DFT results

Within r²SCAN, rhombohedral As2 Ba1 Cu4 (R3̄m) (-1.6% (0001) biaxial strain) is found to have a strain perpendicular to the (0001) plane of 1.063 %.
Within GGA-PBEsol, monoclinic Cu2 Mn1 S1 Se3 Si1 (Cm) is found to have a formation energy from the elements of -0.33 eV/atom.
orthorhombic Ga1 In1 S3 (Cmc2₁) (under uniaxial strain of +1% in the [001] direction, other dimensions fixed) was studied in LDA, where its theoretical bandgap equals 1.51 eV. In experiments on unstrained Ga1 In1 S3 (P61), the band gap is 2.73 eV (imaging spectroscopic ellipsometry).
Within mBEEF, La4Au3Pb (Pmm2) (on the lattice of La4Au3Ge) is found to have an average DOS within approximately ±0.2 eV of the Fermi level of 0.849 states/eV per atom.